ordered Ni3Ga0.5Al0.5 (P4/mmm) (at a pressure of 4.5 GPa) was studied in PET-OMat-S (machine-learned potential), where its cell volume per atom equals 11.1 Å³/atom.
Within PET-MAD-S 1.6 (machine-learned potential), sillimanite (Al2SiO5) (under uniaxial strain of -1% in the [001] direction) is found to have a cell volume per atom of 10.3 Å³/atom. In the lab, unstrained Al2SiO5 (Pnma) shows a volume of 10.35 Å³/atom (diffraction).
Within MS2, fluorite titanium dioxide (Fm-3m) is found to have a cell volume per atom of 9.2 Å³/atom. Experiment gives TiO2 (P42/mnm) a volume of 10.41 Å³/atom (diffraction).
β′-RuTa (at a pressure of 3 GPa) was studied in SevenNet-0 (machine-learned potential), where its cell volume per atom equals 15.9 Å³/atom. Experiment gives RuTa (P4/mmm) at ambient pressure a volume of 15.37 Å³/atom (diffraction).
the bismuth ruthenium oxide BiRuO3 (R3m) was studied in GGA-PBE, where its cell volume per atom equals 13.4 Å³/atom.
Within rev-vdW-DF2, bismuth vanadate (BiVO4) (P-4m2) (remark: doubtful) is found to have a cell volume per atom of 11.9 Å³/atom. In the lab, BiVO4 (Pbcn) shows a volume of 13.51 Å³/atom (diffraction).
Within GGA-PBE, TiSiC2 (P3m1) (-2% (0001) biaxial strain) is found to have a cell volume per atom of 11.6 Å³/atom.
Within PET-OMat-S (machine-learned potential), the Co-Fe compound CoFe (R-3m) (initial space group R-3m) is found to have a cell volume per atom of 11.3 Å³/atom. Measurements on CoFe (Pm-3m) find a volume of 11.66 Å³/atom (diffraction).
Within GGA-PBE, the scandium iridium silicide ScIrSi3 (I4mm) is found to have a cell volume per atom of 16.5 Å³/atom.
tetrataenite (NiFe) (under uniaxial strain of -1% in the [110] direction) was studied in GGA-PBE, where its cell volume per atom equals 11.4 Å³/atom. Measurements on unstrained NiFe (P4/mmm) find a volume of 11.49 Å³/atom (diffraction).
SnZr2SrBa2O9 (P3m1) (at a pressure of 4 GPa) was studied in GGA-PBE, where its cell volume per atom equals 14.4 Å³/atom.
Within PET-OMat-S (machine-learned potential), ordered Hf0.5Zr0.5Ga3 (I4mm) is found to have a cell volume per atom of 17.4 Å³/atom.